First-principles data

Calculations on VO2 in Pnma, orthorhombic with WC yield a maximum atom-resolved spin moment of 1.005 μ_B.
Calculations on Gd15GaAl4 in R3, rhombohedral with PBE+U yield a maximum atom-resolved spin moment of 7.220 μ_B.
With hybrid DFT (HSE06), we obtain for VCl3 in R-3 a maximum atom-resolved spin moment of 1.885 μ_B.
With DFT (LDA), we obtain for ErAlH6 in R-3m, rhombohedral a maximum atom-resolved spin moment of 2.674 μ_B.
With hybrid DFT (HSE06), we obtain for CrPtF6 in P-1, triclinic (spins antiparallel between neighbouring (010) planes) a maximum atom-resolved spin moment of 2.486 μ_B.
With EV93, we obtain for Sr3NiN2O in P4/mmm, tetragonal ((001) in-plane biaxial strain of +1.5%) a maximum atom-resolved spin moment of 1.021 μ_B.
Calculations on FeGe2F6 in P-1, triclinic (-3% biaxial (001) strain at constant perpendicular cell length) with rev-vdW-DF2 yield a maximum atom-resolved spin moment of 3.642 μ_B, a strain energy of 7.138 meV per atom and an avg. in-plane stress (+ = tension) of -1.785 GPa.
With hybrid DFT (HSE06), we obtain for EuPo in Fm-3m, cubic a maximum atom-resolved spin moment of 6.736 μ_B.
Calculations on FeB-type MnB in Pnma (spins 90° spiral) with DFT-PBEsol yield a maximum atom-resolved spin moment of 1.394 μ_B and an energy relative to the ferromagnetically initialized state of 66.43 meV per Mn atom.
Calculations on a 2D sheet of CuCl2 (uniaxially strained in-plane by +1.2%, normal to a shortest lattice vector) with HSE03 yield a maximum atom-resolved spin moment of 0.618 μ_B.
With DFT-PBEsol, we obtain for GdAlH6 in R-3m (on the lattice of PrAlH6) a maximum atom-resolved spin moment of 6.767 μ_B.
Calculations on Rb2MnCl4 in I4/mmm, tetragonal with rSCAN yield a maximum atom-resolved spin moment of 4.451 μ_B. Experiment gives it an ordered moment of 4.4 μB (tetragonal, for Mn, 4.2 K).
Calculations on C32H22CuN8O4S4 in P1 (at 4 GPa) with AK13 yield a maximum atom-resolved spin moment of 0.358 μ_B.
With hybrid DFT (HSE06), we obtain for rhombohedral LaFeO3 in R-3c, rhombohedral (uniaxially strained by +2% along [11-20]) a maximum atom-resolved spin moment of 4.064 μ_B. As measured, unstrained LaFeO3 (Pnma) has an ordered moment of 4 μB (for Fe, 290 K, neutron powder diffraction).
Calculations on CuMn2NbO6 in R3, rhombohedral with optPBE-vdW yield a maximum atom-resolved spin moment of 4.191 μ_B.
With PBEsol+SOC, we obtain for NiTa2O6 in P42/mnm, tetragonal a maximum atom-resolved spin moment of 1.542 μ_B and a maximum magnitude of the site-projected orbital moment of 0.150 μ_B. In experiments on it, the ordered moment is 1.93 μB (for Ni, at 2 K, by neutron diffraction, on a powder).